DFT results

C7H10CuN2O6 (P-1, #2) / r²SCAN+rVV10 / net magnetic moment: 0.00 μB per atom
Ag3 Al1 Y4 (Pmm2, #25) / DFT (r2SCAN) / plasma frequency: 2.69 eV / rms Fermi velocity: 2.84 ×10⁵ m/s / resistivity times mean free path: 21.4 ×10⁻¹⁶ Ω m² / lowest plasma frequency: 2.08 eV / highest plasma frequency: 3.36 eV / resistivity times mean free path along best axis: 14.1 ×10⁻¹⁶ Ω m²
Ca2 Li1 Si3 (Pnnm, #58) / DFT (r2SCAN) / volume: 21.5 Å³ per atom [measured: volume 21.59 Å³/atom (diffraction)]
S2 Se1 Y2 (Immm, #71) / r²SCAN+rVV10 / distance to the next valence band: 0.10 eV
B4 Lu1 Rh4 (I4_1/acd, #142) / DFT (r2SCAN) / volume: 11.4 Å³ per atom [measured: B4 Lu1 Rh4 (Ccce): volume 11.36 Å³/atom (diffraction)]
Ag1 Cl5 In1 (C2/c, #15) / r²SCAN+rVV10 / net magnetic moment: 0.00 μB per atom
Br8 Li3 Pu1 (C2/m, #12) / r²SCAN+rVV10 / site moments (Pu): 3.99 μB
Cr1 Na4 O5 (I4, #79) / r²SCAN shifted to the HSE06 gap / theoretical onset above band gap: 0.05 eV / onset of direct absorption at 10 per μm: 3.37 eV / direct absorption at 589 nm: 0.00 per μm / efficiency of an ideal solar cell 0.5 μm thick by direct absorption: 6.5 %
In1 La2 O6 Tm1 (P2_1/c, #14) / DFT (r2SCAN) (remark: 4f levels left out) / theoretical least direct gap: 4.98 eV
Au1 Ni1 Sn4 Sr2 (Amm2, #38) / DFT (r2SCAN) / shear modulus: 28.9 GPa / Young's modulus: 74.7 GPa / Poisson ratio: 0.29 / density: 7.26 g/cm³ / hydrostatic bulk modulus: 57.9 GPa / universal anisotropy index: 0.26
KNaTiO3 (C2/c) / DFT (r2SCAN) / distance to the next valence band: 0.12 eV
Mn1 V8 (I4/mmm, #139) / DFT (r2SCAN) / mean interband ε2 from 800 to 2500 nm: 30
Ge1 Li1 Ni1 Y1 (F-43m, #216) / DFT (r2SCAN) / electron density of states mass: 3.1 m_e / effective density of conduction states at 300 K: 1.4e+20 per cm³ / distance to the next conduction band: 1.91 eV / hole mass: 0.35 m_e / hole density of states mass: 2.0 m_e / effective density of valence states at 300 K: 7.3e+19 per cm³
Ca1 Pt4 Y3 (Pm, #6) / DFT (r2SCAN) / states at Fermi level with spin-orbit coupling: 0.52 per eV per atom / cohesive energy with spin-orbit coupling: 5.58 eV/atom
YPdZnIn (F-43m) / DFT (r2SCAN) / elastic constant (C11): 119 GPa / elastic constant (C12): 82.6 GPa / elastic constant (C44): 43.5 GPa
Hg1 I2 Pb1 (R3m, #160) / r²SCAN+rVV10 / electron mass (in the ab plane): 0.27 m_e / electron mass (along c): 0.60 m_e
Hf4 Ir5 Y1 (P4/mmm, #123) / DFT (r2SCAN) / colour CIELAB (L*): 69 / colour CIELAB (a*): 3 / colour CIELAB (b*): 5 / colour CIELAB (C*): 6
Ga2 Ni3 Pt1 (Cmmm, #65) / DFT (r2SCAN) / resistivity times mean free path along worst axis: 18.0 ×10⁻¹⁶ Ω m²
Li2MgMn3O8 (P4332) / r²SCAN+U / formation energy: -2.23 eV per atom
magnesium antimonide (R-3c, #167) / r²SCAN+rVV10 / bulk modulus: 40 GPa [measured: Mg3Sb2 (P-3m1): bulk modulus 36.4 GPa (resonant ultrasound spectroscopy)]
Tl2TeI2Br4 (I4/m) / r²SCAN+rVV10 / electrons per atom (filled shells, Tl 6s): 2.0 / band centre from the valence band top (filled shells, Tl 6s): -3.88 eV / electrons per atom (filled shells, Tl 6p): 0.8 / electrons per atom (filled shells, Te 5s): 2.0 / band centre from the valence band top (filled shells, Te 5s): -11.02 eV / electrons per atom (filled shells, Te 5p): 3.0
Ba6AgP2 (P-31m) / r²SCAN+rVV10 / formation energy: -0.69 eV per atom
8H hexagonal barium manganite / hybrid DFT (HSE06) / theoretical band gap: 3.48 eV
Mo1 Ti2 (C2/m, #12) / DFT (r2SCAN) / formation energy: -0.09 eV per atom
Na2 O7 Sb4 (C2/c, #15) / r²SCAN with spin–orbit coupling / valence spin splitting: 0.00 meV / valence spin splitting coefficient α: 0.00 eV Å / conduction spin splitting: 0.00 meV / conduction spin splitting coefficient α: 0.00 eV Å
Ge2 Hg1 S2 (R-3m, #166) / r²SCAN+rVV10 / volume: 23.2 Å³ per atom
C2 In1 Mg1 Ti4 (P-6m2, #187) / DFT (r2SCAN) / states at the Fermi level per eV per atom of its element (Ti 3d): 0.68 / states at the Fermi level per eV per atom of its element (In 5s): 0.033 / states at the Fermi level per eV per atom of its element (In 5p): 0.14 / states at the Fermi level per eV per atom of its element (C 2p): 0.049
Y2ZnS4 (Fd-3m) / DFT (r2SCAN) / mean Bader charge (Y): 2.03 e / mean Bader charge (Zn): 1.04 e / mean Bader charge (S): -1.27 e
P1 S2 Sc6 Te3 (C2/m, #12) / DFT (r2SCAN) / elastic constant (C46): 17.9 GPa
strontium pyroniobate (C2/m, #12) / DFT (r2SCAN) / electron mass (along a): 0.98 m_e / electron mass (normal to the ab plane): 32 m_e
C2H3N5O2 (P2_12_12_1, #19) / r²SCAN+rVV10 / distance to the next valence band: 0.00 eV
Cu2 Pt1 Zn6 (P-3m1, #164) / DFT (r2SCAN) / colour CIELAB (L*): 84 / colour CIELAB (a*): 3 / colour CIELAB (b*): 0.00 / colour CIELAB (C*): 3